Simulation summary

PET-OMAD-S (machine-learned potential) run on V6PdSi (space group Pm-3) finished: volume = 12.9 Å^3/atom
DFT (r2SCAN) run on Ru5Ge (space group P2/m) finished: volume = 13.8 Å^3/atom
DFT (r2SCAN) run on Fe2P2O7 (space group C2/m) finished: volume = 11.0 Å^3/atom [expt.: Fe2P2O7 (P21/c): volume = 11.11 Å³/atom (298 K, diffraction)]
DFT (r2SCAN) run on La2PdZn2 (space group C2/m) finished: volume = 22.8 Å^3/atom